Computed values

BaPO₃ (P2₁/c, No. 14) ([100] axis strained uniaxially by -1.5%) was studied in GGA-PBEsol (remark: doubtful), where its electron effective mass m* equals 1.67 m_0.
Within AM05, Zr₂HfO₆ (P-3m1, No. 164) (at 10 gigapascals) is found to have an electron effective mass m* of 0.81 m_0.
ordered Ba₀.₅Sr₀.₅TiO₃ (Fm-3m, No. 225) (at 20 gigapascals) was studied in r²SCAN (remark: doubtful), where its harmonic mean of the directional hole effective masses equals 1.106 m_0.
HfTiVTe₆ (P3m1, No. 156) was studied in optB88-vdW, where its D(E) averaged from about 0.2 eV below to about 0.2 eV above EF equals 0.513 states/eV per atom, its spin polarization around the Fermi energy equals 39.53 % and its maximum site-projected spin moment equals 1.521 μB.
BaF₂ (Pnma, No. 62) (keeping the PbF₂ lattice) was studied in DFT-LDA, where its calculated VBM–CBM gap equals 7.09 eV. Measurements on unstrained BaF2 (Fm-3m) find a band gap of 10.6 eV (probably a direct gap, at 298 K, by two-photon absorption).
Fe₂NCl (P3m1, No. 156) was studied in PET-OMat-S (machine-learned potential), where its atomic volume equals 13.3 A^3/atom.
Within GGA-PBEsol, Co₂Ni₃Si₁₀ (R-3m, No. 166) (biaxially strained by +1.6% in the (0001) plane, cell otherwise fixed) is found to have a D(E) averaged from about 0.4 eV below to about 0.4 eV above EF of 0.239 states/eV per atom, an E_strain of 7.876 meV/atom and a mean biaxial stress (tension positive) of 5.933 GPa.
ordered Mg₀.₅Zn₀.₅O (I-42d, No. 122) was studied in rigid-ion Morse (force field), where its atomic volume equals 12.4 A^3/atom.
SrHfC₄ (C2/m, No. 12) was studied in GGA-PBE (remark: without LO-TO splitting), where its top zone-centre optical mode equals 1591 cm⁻¹.
zinc-blende AlAs ((110) biaxial strain, ε = -1.5%) was studied in AM05, where its calculated min. direct gap equals 1.982 eV. When unstrained AlAs (zincblende, F-43m) is measured, the smallest direct gap is 3.1 eV (low temperature).
Within GGA-PBEsol, CoAu₂AgSn₄ (P2/m, No. 10) is found to have a formation energy per atom of -0.13 eV per atom.
Within GGA-PBE, ordered Sc₀.₈In₀.₂N (I4/mmm, No. 139) ((001) biaxial strain, ε = +0.75%) is found to have a calculated min. direct gap of 0.253 eV.
Within rigid-ion Morse (force field), ZnSiO3 (R32) is found to have an arithmetic mean of the Voigt and Reuss shear moduli of 73.65 GPa, a modulus of elasticity (Hill average) of 198.7 GPa, an elastic stiffness coefficient c11 of 344.9 GPa, an elastic stiffness coefficient c12 of 187.5 GPa, an elastic stiffness coefficient c13 of 110.4 GPa and an elastic stiffness coefficient c33 of 473.1 GPa.
NaNbS₂ (P6₃/mmc, No. 194) ((10-10) biaxial strain, ε = -1.2%) was studied in GGA-PBE, where its E_strain equals 3.060 meV/atom and its mean biaxial stress (tension positive) equals -2.061 GPa.
Within r²SCAN, AlCl₃ (C2/m, No. 12) is found to have a calculated min. direct gap of 5.903 eV.
AuGaO₂ (P6₃/mmc, No. 194) was studied in SevenNet-0 (machine-learned potential), where its atomic volume equals 12.6 A^3/atom.
Within PET-OMat-S (machine-learned potential), ErHf (P-6m2, No. 187) is found to have an atomic volume of 25.8 A^3/atom.
Within GFN1-xTB (tight binding), fluorite-type CoSi2 (Fm-3m) (at 4.5 GPa) is found to have an atomic volume of 13.3 A^3/atom. In experiments on CoSi2 (Fm-3m) at ambient pressure, the volume is 12.87 Å³/atom (diffraction).
Sc3Al2N5 (C2/m) (+1.5% biaxial strain in the (100) plane) was studied in r²SCAN, where its electron effective mass m* equals 0.37 m_0.
ordered Si₀.₅Ge₀.₅ (P3m1, No. 156) (+2% strain along [0001], no Poisson relaxation) was studied in Tersoff (force field), where its lowest optical phonon frequency at Γ (imaginary shown as negative) equals 105.3 cm⁻¹.
TaWTe₄ (P-6m2, No. 187) ((0001) biaxial strain, ε = -3%) was studied in rev-vdW-DF2, where its D(E) averaged from about 0.2 eV below to about 0.2 eV above EF equals 0.717 states/eV per atom and its mean biaxial stress (tension positive) equals -4.612 GPa.
Within r²SCAN, RbZn₂BO₃H₂ (R32, No. 155) (remark: doubtful) is found to have a harmonic mean of the directional hole effective masses of 3.383 m_0.
Sr₂ScRuO₆ (R-3, No. 148) (keeping the Sr₂LaRuO₆ lattice) was studied in GGA-PBE, where its calculated VBM–CBM gap equals 0.20 eV.
Within GW (G₀W₀@PBEsol), beta-TeO₃ is found to have a calculated min. direct gap of 2.459 eV.